Calculated properties

monoclinic PdAg2Au6 (space group C2/m); r2SCAN; resistivity times mean free path along worst axis: 13.9 ×10⁻¹⁶ Ω m²
wadeite-type Rb2HfSi3O9; r2SCAN; electron density of states mass: 0.46 m_e; effective density of conduction states at 300 K: 7.8e+18 per cm³; distance to the next conduction band: 0.82 eV; hole mass: 5.8 m_e; hole density of states mass: 11 m_e; effective density of valence states at 300 K: 9.2e+20 per cm³
tetragonal HfMnRu2 (space group P4/mmm); r2SCAN; states at Fermi level with spin-orbit coupling: 0.45 per eV per atom; cohesive energy with spin-orbit coupling: 5.84 eV/atom
TiNi2Ir (space group P4/mmm); r2SCAN; Curie temperature: 173 K; mean field temperature: 198 K; Curie Weiss temperature: 198 K; magnon bandwidth: 524 meV
CeN (space group Fm-3m); r2SCAN; reflectance (450 nm): 36 %; reflectance (550 nm): 30 %; reflectance (633 nm): 22 %; reflectance (650 nm): 22 %
KNi2S2 (space group I4/mmm); r2SCAN; volume: 18.1 Å³ per atom [observed: volume = 18.44 Å³/atom (diffraction)]
hexagonal LaCo4Cu (space group P-6m2); r2SCAN; interband ε2 (0.5 eV): 71; interband ε2 (0.75 eV): 59; interband ε2 (1 eV): 43; interband ε2 (1.25 eV): 30; interband ε2 (1.5 eV): 27; interband ε2 (2 eV): 21
Cr2CoRu (space group Immm); r2SCAN; volume: 12.8 Å³ per atom
Ba8Bi3Sb2 (space group Cmmm); r²SCAN+rVV10; field gradient Vzz (Sb): -4.85 ×10²¹ V/m²; field gradient's asymmetry (Sb): 0.32; quadrupole coupling size (Sb): 63.7 MHz; highest NQR line (Sb): 18.7 MHz
orthorhombic SmRhZn (space group Pnma); r2SCAN; wavelength (dip in reflectance): 630 nm; reflectance (dip in reflectance): 55 %
monoclinic Sc2Ir2Ga3Ge (space group Cm); r2SCAN; colour CIELAB (L*): 76; colour CIELAB (a*): 6; colour CIELAB (b*): 3; colour CIELAB (C*): 7
PrMgSn (space group Pnma); r2SCAN; mean Bader charge (Pr): 1.23 e; mean Bader charge (Mg): 1.37 e; mean Bader charge (Sn): -2.60 e
orthorhombic ScCoNi (space group Imma); r2SCAN; nearest neighbours (Co–Co): 2.36 Å; nearest neighbours (Ni–Ni): 2.44 Å; nearest neighbours (Sc–Ni): 2.79 Å
Mn3Ge5 (space group P-4n2); r2SCAN; formation energy: 0.04 eV per atom
La3Si2O8F (space group C2/c); r2SCAN; elastic constant (C44): 50.7 GPa; elastic constant (C55): 44.7 GPa; elastic constant (C66): 41.6 GPa; elastic constant (C15): -16.6 GPa; elastic constant (C25): -5.2 GPa; elastic constant (C35): -8.2 GPa
Cs2CoBr4 (space group P21/m); r²SCAN+U+rVV10; distance to the next valence band of its spin: 0.00 eV